ordered MoSSe$_{0.5}$Te$_{0.5}$ (P3m1, No. 156), neutral Mo vacancy (next to 3 S and 3 Te), 24 atoms per supercell by DFT (LDA) (remark: doubtful: the moment doesn't fit the electron count, so bands are partly filled on this k-mesh) → net spin moment of the cell 0.707 μB, largest spin moment on one atom 0.112 μB
VInSe$_{4}$ (P2/m, No. 10) by PBE+D3(BJ) → density of states within about 0.2 eV of the Fermi level 0.551 states/eV per atom, spin polarisation near the Fermi level 29.81 %, largest spin moment on one atom 0.615 μB
CdLu$_{2}$S$_{4}$ (I4$_{1}$/amd, No. 141), substitutional Hf on the Lu site, substituted fraction x = 1/8 by DFT (PBEsol) (remark: doubtful) → net spin moment of the cell 0.285 μB, largest spin moment on one atom 0.071 μB
AgBiAsI (R3m), (11-20) surface, 6.2 Å film by DFT (PBE) → work function 4.2 eV
NiFe (R-3m), neutral Ni vacancy, 32-atom cell, Ni-rich by DFT (PBEsol) → formation energy 2.1 eV
(110)-oriented B2 AlNi surface, slab thickness = 16.2 Å by EAM (force field) → surface energy 1.9 J/m2
(010)-oriented BaSbBr surface (Fdd2, No. 43), slab thickness = 12.8 Å by DFT (LDA) (remark: doubtful: it includes the strain energy of another functional's geometry) → surface energy 0.4 J/m2
Na5C3N6 (Im-3m), P substituting for C, 1 in 6 by DFT (r2SCAN) (remark: doubtful: it includes the strain energy of another functional's geometry) → substitution energy 0.9 eV
AlB2-type NbB$_{2}$, substitutional Ti on the Nb site, (0001)-oriented, in-plane biaxial strain of +1.2%, 1 of 8 sites doped by TPSS → density of states within about 0.4 eV of the Fermi level 0.306 states/eV per atom
(11$\bar{2}$0)-oriented beta-NaS surface, slab thickness = 8.9 Å by DFT (r2SCAN) → mean distance to the nearest neighbour 2.449 Å, distance between the film's outermost nuclei 6.740 Å, shortest distance between two atoms 2.146 Å
MnRuO$_{4}$ (Cmmm, No. 65), substitutional Cl on the O site (next to 1 Mn and 2 Ru), doped with 25% chlorine by DFT (LDA) (remark: doubtful) → density of states within about 0.4 eV of the Fermi level 0.546 states/eV per atom, spin polarisation near the Fermi level 4.87 %, net spin moment of the cell 1.848 μB, largest spin moment on one atom 2.264 μB
monoclinic Sc$_{2}$O$_{3}$ by SevenNet-0 (machine-learned potential) → volume 11 Å³/atom; vs observed: Sc2O3 (Ia-3): volume = 11.89 Å³/atom (296 K, diffraction)